Computed values

We ran a learned potential, which relaxed it where DFT didn't on rhombohedral La3ScTe6 [R-3c] and found that its MLIP-optimized volume is 31.71 Å3/atom, its formation energy from geometry optimization with a machine learning interatomic potential alone is -1.668 eV atom⁻¹ and its E_hull (ML potential only, no DFT relaxation) is 87 meV/atom.
We ran PBE on cubic Cl3CsEu and found that its calculated band-gap energy is 0.62 eV. In experiments on Cl3CsEu (P4/mbm), the optical gap is 2.91 eV (powder, diffuse reflectance).
When orthorhombic CuF12Pb5 [Amm2] is calculated with r2SCAN, the calculated Eg (direct) is 1.17 eV.
When orthorhombic CaCsFeTe3 [Cmcm] is calculated with r2SCAN, the E_f is -1.05 eV atom⁻¹.
When Gd6Mg2Zn [Immm] is calculated with PBE, the mean atomic volume is 28.9 Å3/atom.
We ran r2SCAN on tetragonal F6HfNaRb [P4/nmm] and found that its E_f is -3.67 eV atom⁻¹.
When orthorhombic FeLaSb3 [Pbcm] is calculated with r2SCAN, the net magnetization is 0.00 μB/atom.
When IrZnGa [Fdd2] is calculated with r2SCAN, the spin polarization P of the electric current (P < 0 for minority spin) is 0.0 %.
We ran r2SCAN on orthorhombic NiPTa2 [Pnma] and found that its net magnetization is 0.00 μB/atom.
We ran r2SCAN+U+rVV10 on hexagonal Br4MnNb [P6_3mc] and found that its calculated band-gap energy is 1.09 eV.
When monoclinic Br2Mn [C2/m] is calculated with r2SCAN+rVV10, the size of the bipolar splitting is 0.00 eV.
We ran PBEsol on cubic AcBa2NbO6 [Fm-3m] and found that its ρ_calc is 6.80 g cm⁻³.
When orthorhombic AsOsSb [P2_12_12_1] is calculated with HSE06, the calculated band-gap energy is 1.08 eV.
When rhombohedral C3N3O3P [R3m] is calculated with r2SCAN+D4, the net magnetization is 0.00 μB/atom.
We ran HSE06 on tetragonal KN3 and found that its calculated band-gap energy is 5.52 eV.
We ran r2SCAN on rutile-type F2V and found that its net magnetization is 0.00 μB/atom.